First-principles data

MACE-MPA-0 (machine-learned potential) run on IrCo2Pt3 in P-3m1 finished: energy of formation = 0.01 eV/atom
PBE0@PBE run on ordered InP₀.₇₅As₀.₂₅ in #38 finished: calculated widest gap near the Fermi level = 1.683 eV, calculated gap between filled and empty levels = 1.683 eV
GGA-PBEsol run on hexagonal molybdenum phosphide (remark: doubtful: it includes the strain energy of another functional's geometry) finished: energy of formation = -0.76 eV/atom
GGA-PBE run on ordered PdGe₀.₅Si₀.₅ in #31 finished: lattice constant a = 3.468 Å, lattice constant b = 5.816 Å, lattice constant c = 6.272 Å, density = 8.231 g/cm³, mean distance to the nearest neighbour = 2.495 Å, shortest distance between two atoms = 2.451 Å
rev-vdW-DF2 run on rhombohedral aluminum carbide, (11-20) slab, 6.7 Å thick film finished: electron affinity = 3.55 eV
r2SCAN meta-GGA run on WMoPt2 in Pmm2, Pb substituting for Mo, 1 in 8 finished: density of states within about 0.4 eV of the Fermi level = 0.585 states/eV per atom
rev-vdW-DF2 run on BiSb₃Se₄Te₂, V_{Se}⁰ defect (site 1 of 4) in a sheet, supercell of 20 atoms finished: electron affinity = 4.74 eV
Tersoff (force field) run on 2H-SiC in P63mc finished: volume = 10.4 Å³/atom; vs observed: volume = 10.34 Å³/atom (diffraction)
optB88-vdW run on SnGe2Se2Te in P3m1, (11-20) surface, 4.2 Å film finished: calculated smallest direct gap = 1.234 eV
r2SCAN+rVV10 run on Cd₂BeMg₂Te₅ in #160, (11-20) slab, 6.8 Å thick film (remark: doubtful: it includes the strain energy of another functional's geometry) finished: surface energy = 0.39 J/m2
GGA-PBE run on Bi₂SnZn in #160, (11-20) slab, 4.7 Å thick film finished: electron affinity = 4.06 eV
rev-vdW-DF2 run on ordered Hf₀.₅Zr₀.₅S₂ in #10, As_{S} defect (next to 1 Hf and 2 Zr), biaxial ε∥ = +2% in (100) (parent hex. {0001}), 1/16 substitution finished: substitution energy = 2.78 eV
r2SCAN meta-GGA run on TaNiSi2 in Pmn21, (100) surface, 8.2 Å film (remark: doubtful: it includes the strain energy of another functional's geometry) finished: surface energy = 1.22 J/m2
GGA-PBEsol run on ordered TiGe₀.₅Si₁.₅ in #5, (1 0 0) slab, 6.3 Å thick film finished: mean distance to the nearest neighbour = 2.542 Å, distance between the film's outermost nuclei = 4.440 Å, shortest distance between two atoms = 2.504 Å
GGA-PBE run on CuAuI₂ in #156, (11-20) slab, 6.7 Å thick film finished: electron affinity = 3.52 eV
optB88-vdW run on ordered W₀.₂₅Mo₀.₇₅SSe in #156, V_{Se}⁰ defect (site 1 of 4), supercell of 36 atoms finished: calculated widest gap near the Fermi level = 0.330 eV, calculated gap between filled and empty levels = 0.330 eV
HSE06@PBE run on ordered W₀.₅Mo₀.₅S₂ in #8, 2D form, 1L nanosheet finished: electron affinity = 3.72 eV
PBE+D3(BJ) run on ordered InSe₀.₇₅S₀.₂₅ in #156, Seᵢ⁰ defect, relative to the pure elements, supercell of 32 atoms finished: defect formation energy = 1.87 eV
optB86b-vdW run on MoSi2, (001) film, about 8 Å thick, with Al for the outermost Si finished: calculated band gap = 0.00 eV
HSE06@PBE run on ordered Ge₀.₆₂₅Si₀.₃₇₅ in #1, Si_{Ge}⁰ defect (site 7 of 10), supercell of 32 atoms finished: calculated widest gap near the Fermi level = 0.839 eV, calculated gap between filled and empty levels = 0.839 eV
r2SCAN meta-GGA run on Sc₂InN₃ in #38, Pb_{In} defect (site 1 of 2), 1 of 4 replaced finished: calculated widest gap near the Fermi level = 0.595 eV, calculated gap between filled and empty levels = 0.000 eV
GGA-PBEsol run on BAlN₂ in #31, (0 1 0) slab, 20.2 Å thick film finished: electron affinity = 4.60 eV
RPBE run on ordered Sn₀.₅Ge₀.₅Se₀.₂₅Te₀.₇₅ in #8, (0 1 0) slab, 6.5 Å thick film finished: ionization energy = 4.57 eV
GW (G0W0 from PBEsol) run on SbAsI₆ in #146 finished: calculated band gap = 2.66 eV